orthorhombic AlCoZr (Amm2) by PBE -> formation energy per atom -0.49 eV per atom
orthorhombic SiO2 (Pccn) by PBEsol -> computed minimum direct energy gap 5.549 eV [lab value: SiO2 (P42/mnm): optical gap = 8.75 eV (single crystal, 290 K, optical absorption threshold)]
Nb3Mo3AgAl (Pmm2), +2.4% uniaxial strain along [010], other dimensions held by r2SCAN -> mean nearest-neighbour distance 2.569 Å, shortest bond length from Mo to its first coordination sphere 2.438 Å, longest Mo–neighbour distance in the first coordination sphere 3.186 Å
monoclinic PtVTe4 (P2/m), ε_[001] = -1.5%, uniaxial by PBE+D3(BJ) -> lattice constant a 5.677 Å, lattice parameter b 3.862 Å, cell length c 6.745 Å, D_calc 8.494 g/cm^3, mean nearest-neighbour distance 2.693 Å, shortest bond length from Te to its first coordination sphere 2.680 Å
tetragonal AgNiV2Sc2 (P4/mmm) by PBE -> average DOS within approximately ±0.2 eV of the Fermi level 1.033 states/eV per atom
MnNi3 (P4/mmm), +0.8% uniaxial strain along [001] by PET-OMat-S (machine-learned potential) -> average volume per atom 10.8 Å³ per atom [lab value: unstrained MnNi3 (Pm-3m): volume = 11.60 Å³/atom (diffraction)]
HfZrO4 (Pmmn), -0.8% biaxial strain in the (001) plane by PBE -> directionally averaged hole effective mass (harmonic mean) 1.248 m0, energy difference ΔE with respect to the unstrained lattice 2.742 meV atom⁻¹, mean biaxial stress (tension positive) -4.497 GPa
monoclinic Mn3NiTe4 (C2/m) by optB88-vdW (remark: doubtful: it includes the strain energy of another functional's geometry) -> formation energy per atom 0.01 eV per atom
monoclinic Ga2Sc8AlYN12 (C2/m) by PET-OMat-S (machine-learned potential) -> formation energy per atom -1.51 eV per atom
monoclinic ZrSSe (C2/m), fixed SnSSe cell by rev-vdW-DF2 (remark: doubtful) -> effective mass of electrons 0.62 m0
tetragonal ZnAgH2 (P4/mmm) by LDA -> average DOS within approximately ±0.2 eV of the Fermi level 0.170 states/eV per atom, average Fermi velocity 11.28 10⁵ m/s
rock-salt RbBr, ε_[001] = -3%, uniaxial by r²SCAN+D3(BJ) -> effective mass of electrons 0.38 m0
rhombohedral Ir3La (R-3m), ε_[1-100] = +1%, uniaxial by r2SCAN (remark: doubtful: the cells may differ in a second way, such as a distortion that only some of them made, so their differences needn't come from the stated change) -> mean nearest-neighbour distance 2.742 Å, shortest bond length from Ir to its first coordination sphere 2.610 Å, longest Ir–neighbour distance in the first coordination sphere 2.794 Å, mean transverse strain ε_trans -0.426 %
cubic FeV (Pm-3m) by r2SCAN (remark: doubtful) -> elastic-constant Debye temperature T_D 531.9 K
orthorhombic TiSeS (Imma) by PBEsol -> average DOS within approximately ±0.4 eV of the Fermi level 0.269 states/eV per atom
Au2Bi (Fd-3m) by r2SCAN -> average volume per atom 21.8 Å³ per atom [lab value: volume = 20.87 Å³/atom (diffraction)]